Calculated properties

compound & space group & system & functional & remark & result & expt. \\
\hline
Ga3Al4PAs6 & Cm & +2% biaxial strain in the (100) plane & PBE & - & calculated direct gap E$_g$,dir 0.825 eV & - \\
rutile germanium oxide & - & -3% (001) biaxial strain, out-of-plane dimension fixed & HSE06@PBE & - & calculated energy gap 3.69 eV & unstrained GeO2 (rutile, P42/mnm): band gap 4.68 eV (10 K, optical absorption) \\
intermetallic Cu$_2$PdSn & P2$_1$/m & -0.5% biaxial strain parallel to (001) & PET-OMAD-S (machine-learned potential) & - & average volume per atom 14.4 Å^3/atom & - \\
SnSiO$_4$ & P$\bar{4}$2$_1$m & - & r2SCAN & - & average volume per atom 9.8 Å^3/atom & - \\
CoFe3 & P4/mmm & +0.75% biaxial strain in the (001) plane & PBEsol & - & ε$_⊥$ (normal to the (001) plane) -0.857 % & - \\
alpha-SnO & P4/nmm & - & LDA & - & average DOS within approximately ±0.2 eV of the Fermi level 0.053 states/eV per atom; energy relative to the Cmc21 phase -145.1 meV per atom & - \\
hexagonal cadmium(II) sulfide & - & - & PBE+D3 & - & calculated direct gap E$_g$,dir 1.169 eV & band gap 2.42 eV (hexagonal) \\
boron orthophosphate & I222 & uniaxial [100] strain of +1.5% & PBE+D3(BJ) & - & distance from B to its farthest first-shell neighbor 1.516 Å; mean transverse strain ε$_{trans}$ 0.003 % & - \\
C14 ZrMn$_2$ & - & uniaxial [11$\bar{2}$0] strain of +0.75% & PBEsol & - & mean transverse strain ε$_{trans}$ -0.309 % & - \\
Mg$_4$Bi$_2$BrCl & P2/m & - & PET-OMat-S (machine-learned potential) & doubtful: the cells may differ in a second way, such as a distortion that only some of them made, so their differences needn't come from the stated change & average volume per atom 34.3 Å^3/atom & - \\
MgZnO2 & R3m & -1.2% biaxial strain in the (0001) plane & PBEsol & - & strain energy per atom 2.746 meV per atom; mean biaxial stress (tension positive) -3.106 GPa & - \\
vanadium(IV) oxide & I4/m & pressure: 10 GPa & HSE03 & - & largest atomic spin magnetic moment 0.776 μ_B & - \\
B1 beryllium telluride & - & - & PBEsol & - & average volume per atom 18.7 Å^3/atom & - \\
Ge$_3$Si$_7$ & Imm2 & +1.6% (001) biaxial strain, out-of-plane dimension fixed & PBEsol & doubtful: the gap is so narrow that the bands may be inverted & m$_h$* (harmonic average over directions) 0.199 m_0 & - \\
chromium selenide (Cr$_5$Se$_8$) & P$\bar{3}$m1 & pressure: 2 GPa & r²SCAN+rVV10 & - & average DOS within approximately ±0.4 eV of the Fermi level 0.307 states/eV per atom; degree of spin polarisation around E$_F$ 83.36 %; largest atomic spin magnetic moment 3.142 μ_B & - \\
PbZnS2 & P-6m2 & at 1 GPa & rev-vdW-DF2 & - & calculated energy gap 0.84 eV & - \\
copper & - & pressure: 12 GPa & EAM (force field) & - & average volume per atom 11.0 Å^3/atom & Cu (Fm-3m) at ambient pressure: volume 11.81 Å³/atom (diffraction) \\
TaNbN2 & Imm2 & - & PET-MAD-S 1.6+D3(BJ) (machine-learned potential) & without LO-TO splitting & highest Γ-point phonon frequency 639 cm⁻¹ & - \\
MgGeO2 & Pnma & - & rev-vdW-DF2 & - & CBM effective mass 0.59 m_0 & - \\
intermetallic Ag$_6$InSn & P4/mmm & -1% biaxial strain parallel to (100) & PBE & - & average volume per atom 19.1 Å^3/atom & - \\
4H-SiC & P63mc & started as P63mc & MEAM (force field) & - & arithmetic mean of the Voigt and Reuss shear moduli 139.1 GPa; Hill-averaged Young's modulus 347.2 GPa; second-order elastic constant C$_{11}$ 449.3 GPa; second-order elastic constant C$_{12}$ 193.0 GPa; second-order elastic constant C$_{13}$ 51.48 GPa; second-order elastic constant C$_{33}$ 575.2 GPa & Young's modulus 440 GPa (mixed 4H and 6H, ceramic, 1 wt% C added, 0.22 wt% O in powder, mainly 6H), C11 502 GPa (hexagonal (4H, 6H), single crystal, one value given for both 4H and 6H), C12 95 GPa (hexagonal (4H, 6H), single crystal, one value given for both 4H and 6H), C13 52 GPa (4H, 300 K), C33 553 GPa (4H, 300 K); SiC (α (mainly 6H), P63mc): shear modulus 195 GPa (ceramic, hot-pressed, Al-based sintering aid, ultrasonic wave speeds) \\
Sn$_2$NF & Pmn2$_1$ & uniaxial [100] strain of -3% & rev-vdW-DF2 & - & distance from F to its farthest first-shell neighbor 2.313 Å; mean transverse strain ε$_{trans}$ 0.675 % & - \\
cubic cadmium(II) selenide & F$\bar{4}$3m & - & WC & - & CBM effective mass 0.04 m_0 & CdSe (F-43m): electron mass 0.119 m_e (film, doped, 10.5 nm, 4.2 K, cyclotron resonance) \\
Mn$_2$S$_2$Se & - & sheet & PBEsol & - & work function 5.51 eV & - \\